Sr2AuP in Fm-3m by PBEsol+D3 => calculated bandgap 0.44 eV
zinc-blende boron monophosphide by DFT (PBEsol) => calculated bandgap 1.12 eV [experimental value: band gap = 2.1 eV]
YAgAs in P6_3/mmc by HISS => calculated bandgap 0.00 eV
Ti5Cr in P4/mmm by HSE06 hybrid DFT => calculated bandgap 0.00 eV
ZrVSb in I4/mmm by HSE06 hybrid DFT => calculated bandgap 0.00 eV
PdNiAuSn in I-4m2 by HSE06 hybrid DFT => calculated bandgap 0.00 eV
Hf3PtSe8 in P-3m1 by HSE06+D3(BJ) => calculated bandgap 0.34 eV
NbCoPb in F-43m, constrained to the NbIrPb lattice by WC => calculated bandgap 0.86 eV
YPt2NiB in P4/mmm by HISS => calculated bandgap 0.00 eV
monoclinic AgCNS, +3% shear deformation between [010] and [100] by DD-RSH-CAM => calculated bandgap 4.47 eV [experimental value: AgCNS (C2/c): band gap = 3.4 eV (powder, nanostructure, diffuse reflectance)]
PbBrI in R-3m by HSE06+D3 => calculated bandgap 2.83 eV
BaMg2As2O8 in R-3, external pressure of 3 GPa by HSE06 hybrid DFT => calculated bandgap 5.75 eV
Pb2AlTaO6 in Pmm2 by HSE06 hybrid DFT => calculated bandgap 2.58 eV
selenious anhydride in P2_12_12_1 by r2SCAN meta-GGA => calculated bandgap 3.82 eV
MgTaNi2 in P4/mmm by HSE06 hybrid DFT => calculated bandgap 0.00 eV
CdHgMn2Te4 in P3m1 by PBEsol+SOC (remark: not the ground state) => calculated bandgap 0.00 eV
Sc3GaN4 in Cmmm, -1% biaxial strain in the (010) plane by N12-SX => calculated bandgap 1.57 eV
LaSeCl in Pnma by GW (G0W0@r²SCAN) => calculated bandgap 2.58 eV
AlB3N4 in Pm, ε_[001] = -1%, uniaxial by DD-PBE0 => calculated bandgap 4.48 eV
Te5Se3O16 in Pm by DD-r²SCANH => calculated bandgap 5.39 eV
T′-lanthanum copper oxide in I4/mmm, under biaxial strain of +3% in the (110) plane by PBEsol+DMFT => calculated bandgap 0.00 eV
SrSiF6 in Fm-3m by DSH+SOC => calculated bandgap 14.39 eV
Y2ZnPd3 in R-3m by HSE06 hybrid DFT => calculated bandgap 0.00 eV
La2NiZnB in P4/mmm by DFT (PBEsol) => calculated bandgap 0.00 eV
Ca2NiPt3 in R-3m by HISS => calculated bandgap 0.00 eV
ordered Ba0.5Ca0.5Te in P4/mmm by DFT (PBEsol) => calculated bandgap 1.39 eV
BaLaZn2Sb2 in P-3m1 by vdW-DF3-opt2 => calculated bandgap 0.00 eV
zinc monoxide in I4/m by HSE06 hybrid DFT => calculated bandgap 2.79 eV [experimental value: ZnO (wurtzite, P63mc): band gap = 3.37 eV]
palladium(IV) chloride in I4_1md by HSE06 hybrid DFT (remark: doubtful) => calculated bandgap 1.02 eV
MgHf3N4 in Pm-3m, +1.2% shear deformation between [001] and [110] by DFT (PBEsol) => calculated bandgap 0.00 eV
Ge5C in P2_1, ε_[010] = +4.5%, uniaxial by HSE06 hybrid DFT => calculated bandgap 0.00 eV
Fe2P-type Pd2Ge by HSE12 => calculated bandgap 0.00 eV